Crystal; Space group; System; Method; Remark; Result; lab value
Sn3Pb5O12; P1, #1; +1% equibiaxial strain in (001); MACE-MPA-0 (machine-learned potential); -; V/N 15.8 Å3/atom; -
PbSnSe2; P4/mmm; -; HSE06; -; lowest Γ-point phonon frequency excluding acoustic modes (imaginary reported as negative) -75.02 cm-1; -
Zr2NbC2; C2/c; on the lattice of Ta2NbC2; r2SCAN; -; "dimensionless electron–phonon coupling λel-ph 0.525; mean free path le of conduction electrons at 300 K 4.777 nm"; -
CaPtSiGe2; I4mm, #107; under biaxial strain of +2.4% in the (110) plane, other dimensions fixed; PBEsol+SOC; -; density of states within about 0.2 eV of the Fermi energy 0.326 states/eV per atom; -
scheelite-type CaMoO4; -; +1% equibiaxial strain in (001); optB86b-vdW+U; -; computed smallest direct gap 3.515 eV; unstrained CaMoO4 (tetragonal scheelite, I41/a): band gap = 3.79 eV (powder, UV-vis diffuse reflectance)
LiTlHfF6; P312, #149; -; WC; -; computed band gap 5.61 eV; -
Pb2STe; R-3m; -; r2SCAN; without LO-TO splitting; maximum zone-center phonon frequency (no LO-TO splitting) 166 cm-1; -
Lu2AgSn; Fm-3m, #225; -; PBEsol; -; "density of states within about 0.2 eV of the Fermi energy 0.968 states/eV per atom; Fermi velocity averaged over the Fermi surface 3.061 10⁵ m/s; VRH shear modulus G 21.04 GPa; Hill Young's modulus EH 57.88 GPa; C11 86.13 GPa; C12 73.34 GPa"; -
In3Ga5Se5S3; P3m1, #156; -; PET-MAD-S 1.6+D3(BJ) (machine-learned potential); -; lowest Γ-point phonon frequency excluding acoustic modes (imaginary reported as negative) 12.49 cm-1; -
PdAu2InSb2; P-4m2, #115; -; HSE06; -; computed band gap 0.00 eV; -
YTlSe2; R-3m, #166; -; PBEsol; -; "⟨ε∞⟩ 8.647; static refractive index n(0) averaged over directions 2.941"; -
YAgSeS; Cm, #8; -; revTPSS; doubtful: it includes the strain energy of another functional's geometry; YAgS2–YAgSe2 mixing energy (C2/m endmembers as reference) 7.173 meV atom⁻¹; -